DFT results

At the PBE level, K2GeBr6 (P21/c) shows a formation energy from the elements of -1.17 eV per atom.

According to PBEsol, rocksalt indium monotelluride (-3.6% biaxial strain in the (001) plane) has a V/N of 28.0 Å3/atom. In experiments on unstrained InTe (Fm-3m), the volume is 29.22 Å³/atom (diffraction).

According to rigid-ion Morse (force field), Sn2CaBaO6 (Amm2, orthorhombic) has a lowest zone-centre optic mode frequency (negative when imaginary) of -32.59 cm-1.

At the PBE+U level, Cs<sub>4</sub>Fe<sub>2</sub>O<sub>5</sub>Rb<sub>2</sub> (#12) shows a V/N of 25.6 Å3/atom.